Simulation summary

Formula	Space group	Case	experiment	Method	Remark	Result
Mn2GaAl2Ge	P4mm	+1.6% biaxial strain in the (001) plane	-	GGA-PBE	-	lattice parameter a 3.935 Å; lattice parameter c 5.979 Å; crystal density 5.493 g/cm³; mean nearest-neighbor separation 2.568 Å; minimum first-shell distance around Ga 2.564 Å; maximum first-shell bond length around gallium 2.783 Å
Al2Cu	P4/mmm	-	Al2Cu (I4/mcm): shear modulus = 41.4 GPa (4.2 K, ultrasonic pulse-echo); Al2Cu (theta phase, I4/mcm): Young's modulus = 109.9 GPa (4.2 K, pulse-echo-overlap ultrasound)	PET-OMat-S (machine-learned potential)	-	G_VRH 47.77 GPa; VRH Young's modulus 121.5 GPa; C11 174.2 GPa; C12 25.57 GPa; C13 65.18 GPa; C33 140.5 GPa
orthorhombic ordered Sn0.5Ge0.25Si0.25	#25	uniaxial strain ∥ [100]: -1.5%	-	GGA-PBE	-	E_strain 1.731 meV per atom; longitudinal stress in uniaxial tension (+) or compression (−) -1.185 GPa
BaPbZr2O6	Pmm2	-	-	DFT-LDA	-	theoretical bandgap 3.3 eV
hexagonal WSbI	#187	-	-	rev-vdW-DF2	-	formation energy from the elements 0.5 eV/atom
PtNi3Si4	Pm	+1% biaxial strain in the (001) plane	-	GGA-PBEsol	-	electronic density of states near the Fermi level (within about 0.2 eV) 0.260 states/eV per atom; E_strain 2.263 meV per atom; direction-averaged in-plane stress σip (positive for tension) 2.952 GPa
rhombohedral LaLuO3	#167	-	-	MS2	-	formation energy from the elements -3.6 eV/atom
hexagonal InTe	#194	-	InTe (Fm-3m): volume = 29.22 Å³/atom (diffraction)	DFT-LDA	-	average volume per atom 34 Å^3/atom
tetragonal LiMg6MnO8	#123	(100)-plane biaxial strain: +1%	-	GGA-PBEsol	-	average volume per atom 9 Å^3/atom
orthorhombic Pd5AgSn2	#25	under 2.5 GPa pressure	-	PET-OMat-S (machine-learned potential)	-	average volume per atom 16 Å^3/atom
monoclinic ordered Ni2Ge0.25Si0.75	#6	uniaxial strain ∥ [001]: -1.2%	-	GGA-PBE	-	electronic density of states near the Fermi level (within about 0.4 eV) 0.423 states/eV per atom; E_strain 0.969 meV per atom; longitudinal stress in uniaxial tension (+) or compression (−) -2.392 GPa
tetragonal BaSrTi2O6	#123	-	-	r2SCAN meta-GGA	-	average volume per atom 12 Å^3/atom
orthorhombic BaMn2O3	#65	-	-	GGA-PBE	-	net magnetization 1.2 μB per atom
trigonal ordered Si0.5Ge0.25Sn0.25	#156	uniaxial ε_[1-100] = -2.25%, ε⊥ = 0	-	PET-OMAD-S (machine-learned potential)	without LO-TO splitting	highest phonon wavenumber at q = 0 (without LO–TO splitting) 453 1/cm
HfNb	Cm	-	-	PET-MAD-S 1.6 (machine-learned potential)	-	incompressibility 104 GPa
trigonal ordered HgS0.25Se0.75	#156	-	-	GGA-PBEsol	-	lowest zone-centre optic mode frequency (negative when imaginary) 19.70 1/cm
monoclinic HfSnTe2Se2	#5	uniaxial strain ∥ [100]: +0.75%	-	r2SCAN meta-GGA	-	average volume per atom 37 Å^3/atom
alpha-Pt2Si	-	(110)-plane biaxial strain: +1.2%	unstrained Pt2Si (I4/mmm): volume = 15.49 Å³/atom (diffraction)	MACE-MPA-0 (machine-learned potential)	doubtful	average volume per atom 16 Å^3/atom
NiZnGe2	P-3m1	on the lattice of NiZnSn2	-	TPSS	-	electronic density of states at the Fermi level N(EF) 0.465 states/eV per atom; mean Fermi speed 6.777 10⁵ m/s
zinc-blende Si0.5Ge0.5	-	(110)-plane biaxial strain: -1.2%	-	PBE+rVV10L	-	average volume per atom 22 Å^3/atom
monoclinic ordered In0.5Ga0.5As	#8	uniaxial ε_[010] = +1.6%, ε⊥ = 0	-	GGA-PBEsol	-	mean nearest-neighbor separation 2.510 Å; minimum first-shell distance around As 2.457 Å; maximum first-shell bond length around arsenic 2.646 Å
GaN	P63/mmc	at 10 GPa	GaN (adamantine) at ambient pressure: band gap = 3.4 eV (300 K)	GW (G0W0@PBE)	-	theoretical bandgap 3.0 eV
tetragonal Ba2HfO4	#139	-	-	GGA-PBE	-	mean nearest-neighbor separation 2.272 Å; lattice parameter a 4.193 Å; lattice parameter c 13.62 Å
α-Bi2O3	#14	(010) plane strained biaxially by +3%, remaining dimensions unchanged	-	AM05	-	average electron effective mass 0.72 m0